| compound | space group | case | method | remark | result | experimental value |
|---|---|---|---|---|---|---|
| TeO3 | R-3c | Li substituting for Te, 1 in 8 | HSE | doubtful | computed widest band gap in the vicinity of the Fermi level 1.087 eV | undoped TeO3 (VF3-type rhombohedral (phase I, beta-TeO3), R-3c): band gap 3.25 eV (powder) |
| Ir-Ag-Cu-Al compound IrAg$_{2}$CuAl$_{4}$ | P3m1, no. 156 | (11$\bar{2}$0)-oriented surface, thickness t = 10.5 Å | r²SCAN | doubtful: the cells may differ in a second way, such as a distortion that only some of them made, so their differences needn't come from the stated change | average DOS within approximately ±0.2 eV of the Fermi level 0.327 states/eV per atom | - |
| CaMnFeGe$_{2}$ (calcium manganese iron germanide) | I$\bar{4}$m2, no. 119 | (100)-oriented surface, thickness t = 7.7 Å | GGA-PBEsol | - | magnetization M 0.76 μ_B/atom | - |
| ZrPdSi (zirconium palladium silicide) | P31m, no. 157 | aluminum dopant on a silicon site (next to 6 Pd and 3 Zr), on 1 of 9 sublattice sites | MS-PBEl | - | average DOS within approximately ±0.4 eV of the Fermi level 0.484 states/eV per atom | - |
| Ca2LaZn2Ga2 | R-3m | neutral Zn vacancy, 28-atom cell | HSE12s | - | average DOS within approximately ±0.4 eV of the Fermi level 0.484 states/eV per atom | - |
| Sc-Ru-Zn compound Sc$_{2}$RuZn$_{2}$ | I4/mmm, no. 139 | (101)-oriented surface, thickness t = 12.6 Å | r2SCAN+SOC | doubtful | average DOS within approximately ±0.2 eV of the Fermi level 0.405 states/eV per atom | - |
| TaNb2Ru5 | Pbam | - | r2SCAN+SOC | doubtful: it includes the strain energy of another functional's geometry | E$_{f}$ -0.34 eV/atom | - |
| MgZn$_{2}$S$_{2}$Se | Cm, no. 8 | neutral vacant zinc site (next to 2 S and 2 Se), 36-atom cell, chemical potentials of the pure elements | r²SCAN | - | defect formation energy 4.42 eV | - |
| fluorite-type PtAl$_{2}$ | - | (311)-oriented surface, thickness t = 14.2 Å | GGA-PBEsol | - | average DOS within approximately ±0.2 eV of the Fermi level 0.434 states/eV per atom | - |
| full-Heusler ZrNi$_{2}$In | - | - | r²SCAN | - | cell length a 6.272 Å; density 8.707 g/cm3; average nearest-neighbor distance 2.716 Å; shortest interatomic distance 2.716 Å | a = 6.288 Å |
| TaNbRu6 | I4/mmm | Hf substituting for Ta, 1 in 4 | HSE | - | average DOS within approximately ±0.4 eV of the Fermi level 0.876 states/eV per atom | - |
| Ca-La compound Ca$_{3}$La$_{2}$ | R$\bar{3}$m, no. 166 | (11$\bar{2}$0)-oriented surface, thickness t = 3.7 Å | BEEF-vdW | - | electron work function 3.05 eV | - |